DFT results

Within HSE06, Ba2ZrTiO6 (Fm-3m) is found to have a computed E_gap of 3.87 eV. As measured, Ba2ZrTiO6 (alloy, Pm-3m) has a band gap of 3.3 eV (diffuse reflectance).
Within r2SCAN, NaLuPo2 (R-3m) (+1.6% uniaxial strain along [11-20]) is found to have a computed E_gap of 1.40 eV.
BaBi2O4 (C2/m, No. 12) ((100) plane strained biaxially by +2.4%) was studied in HSE06+D3(BJ), where its computed E_gap equals 3.64 eV.
Within rev-vdW-DF2, hexagonal Pd2Ge ((0001) plane strained biaxially by -2%) is found to have a computed E_gap of 0.00 eV.
Within revM06, Al2S2Te (I41md) is found to have a computed E_gap of 5.17 eV.
Within HSE06, La6Zn4AlSn (I4/mmm, No. 139) is found to have a computed E_gap of 0.00 eV.
Within HISS+SOC, HfTaIn4 (P4/mmm, No. 123) ((001) plane strained biaxially by +2%) is found to have a computed E_gap of 0.00 eV.
BaSrPb4Te6 (C2/m) (-2.4% uniaxial strain along [010]) was studied in r²SCAN+SOC, where its computed E_gap equals 0.77 eV.
A15 trichromium silicide (ε_biax = -3.6% in the (001) plane, all other strains zero) was studied in LDA, where its computed E_gap equals 0.00 eV. As measured, unstrained Cr3Si (A15, Pm-3n) has a band gap of 0 eV (metallic, no gap).
Within HSE06, Na3H3I2ClBr3 (Cm) is found to have a computed E_gap of 4.56 eV.
Ga5Sb2As3 (I-4m2) was studied in LAK, where its computed E_gap equals 0.77 eV. As measured, GaAs0.6Sb0.4 (alloy, F-43m) has a band gap of 0.95 eV (298 K, E0 transition; flash-evaporated films and bulk samples, optical measurement).
Within PBEsol, MnP-type palladium monosilicide ((001) plane strained biaxially by -1%) is found to have a computed E_gap of 0.00 eV. As measured, unstrained PdSi (B31, Pnma) has a band gap of 0 eV (a metal, no gap).
La2ZrScGe2 (Immm) was studied in HSE06, where its computed E_gap equals 0.00 eV.
Within LDA, SbOF (antimony(III) oxyfluoride) (P21, No. 4) is found to have a computed E_gap of 2.73 eV.
Within HSE06, TiAgSn (F-43m) (remark: not the ground state) is found to have a computed E_gap of 0.00 eV.
Within GW (G0W0@r²SCAN), Na2InSbI3Br3 (P1, No. 1) is found to have a computed E_gap of 2.62 eV.